{"formula": "ScZnAsO (0001)", "sg": "R-3m, No. 166", "xc": "r²SCAN+rVV10", "semilocal ionisation potential IP = E_vac − EV [eV]": 3.32, "EA (semi-local DFT) [eV]": 2.89}
{"formula": "SrBi2O6", "sg": "P-31m", "case": "(10-11) surface", "xc": "r²SCAN+rVV10", "semilocal ionisation potential IP = E_vac − EV [eV]": 7.64, "EA (semi-local DFT) [eV]": 5.87}
{"formula": "lithium titanium sulfide (Li4TiS4)", "sg": "I222, No. 23", "case": "(001) facet, against: water", "xc": "r²SCAN+rVV10", "semilocal ionisation potential IP = E_vac − EV [eV]": 7.55, "EA (semi-local DFT) [eV]": 6.25}
{"formula": "HfBrCl (0001)", "sg": "P-3m1, No. 164", "xc": "r²SCAN+rVV10", "semilocal ionisation potential IP = E_vac − EV [eV]": 3.85, "EA (semi-local DFT) [eV]": 2.94}
{"formula": "Nb6Mo3O18(SeO3)4(SeO4)2 (001)", "sg": "C2, No. 5", "xc": "r²SCAN+rVV10", "semilocal ionisation potential IP = E_vac − EV [eV]": 9.01, "EA (semi-local DFT) [eV]": 6.14}
{"formula": "zinc nickel fluoride (ZnNiF6)", "sg": "P312, No. 149", "case": "(0001) facet", "xc": "r²SCAN+rVV10", "semilocal ionisation potential IP = E_vac − EV [eV]": 9.86, "EA (semi-local DFT) [eV]": 7.84}
{"formula": "orthorhombic GeS (100)", "sg": "Pnma, No. 62", "xc": "r²SCAN+rVV10", "semilocal ionisation potential IP = E_vac − EV [eV]": 5.04, "EA (semi-local DFT) [eV]": 3.76, "observed": "GeS (Pnma): electron affinity = 4.11 eV (photoemission ionisation energy minus band gap); GeS (orthorhombic layered, Pnma): ionisation energy = 5.74 eV (XPS)"}
{"formula": "SrInS2F (001)", "sg": "Pmmn, No. 59", "xc": "r²SCAN+rVV10", "semilocal ionisation potential IP = E_vac − EV [eV]": 6.39, "EA (semi-local DFT) [eV]": 5.21}